Computed values

Crystal; Space group; Case; experimental value; Functional; Result
monoclinic C1 La4 S2 Se1; P2/m, #10; on the lattice of Y4CSeS2; -; DFT-LDA; DOS within ~0.2 eV of EF 0.329 states/eV per atom
rhombohedral C2 Si1 Ti1; R3m, #160; -; -; DFT (PBEsol); ΔEf -0.09 eV/atom
orthorhombic Cu2 S3 Si1; Cmc21, #36; -1% uniaxial strain along [100]; -; SevenNet-l3i5 (machine-learned potential); V/N 17.7 Å^3/atom
monoclinic Ag2 B2 S2 Se1 Te1; C2, #5; +2.4% biaxial strain in the (001) plane; -; DFT (r2SCAN); theoretical minimum direct energy gap 1.812 eV
cubic Mo1 Nb2 Ti1; F-43m, #216; -; Mo1 Nb2 Ti1 (alloy, Im-3m): Debye temperature = 322 K (calorimetric, T^3 term of low-temperature heat capacity); DFT (PBEsol); θD from the mean sound velocity 270.9 K
Ta3Ti3Ge2Si; P-62m; -; -; PET-OMat-S (machine-learned potential); V/N 16.2 Å^3/atom
monoclinic Au1 Ga1 S1 Se1; Cm, #8; on the lattice of InGaSSe; -; r2SCAN+D3(BJ); theoretical VBM–CBM gap 0.00 eV
hexagonal Ag2 Au3 In1; P-6m2, #187; +2.25% shear strain between [11-20] and [0001]; -; hybrid DFT (HSE06); "DOS within ~0.2 eV of EF 0.223 states/eV per atom; E_strain 0.482 meV/atom; tangential stress 0.445 GPa"
trigonal Ca1 Cu2 Sc1 Sn2; P-3m1, #164; -; -; hybrid DFT (HSE06); theoretical VBM–CBM gap 0.00 eV
orthorhombic Al2 Ga2 N1 P2 Sb1; Pmm2, #25; -; -; hybrid DFT (HSE06); lowest optical phonon frequency at Γ (imaginary shown as negative) 68.39 cm^-1
Zn3In3As2PTe3; Cm; -; -; MACE-MPA-0+D3(BJ) (machine-learned potential); "vt (polycrystal) 2.000 km s⁻¹; θD from the mean sound velocity 220.1 K"
rhombohedral Cs1 O8 Rb1 Sr1 Te2; R3m, #160; -; -; DFT (r2SCAN); "mass density 4.679 g/cm3; mean nearest-neighbour distance 2.022 Å; unit-cell parameter a 6.100 Å; average nearest-neighbor distance at the 4-coordinate Te site 1.821 Å"
chalcopyrite-type CuPN2; -; -3.6% uniaxial strain along [001]; -; DFT (PBEsol); static k value 11.0
hexagonal Mo1 N4 W3; P-6m2, #187; -; -; DFT (r2SCAN); DOS within ~0.2 eV of EF 0.487 states/eV per atom
rhombohedral As1 Cd1 Ga1 Te1; R3m, #160; -; -; MACE-MPA-0 (machine-learned potential); lowest optical phonon frequency at Γ (imaginary shown as negative) 39.66 cm^-1
In5P2As2Sb; Cm; -0.8% uniaxial strain along [100]; -; PET-OMAD-S (machine-learned potential); V/N 28.0 Å^3/atom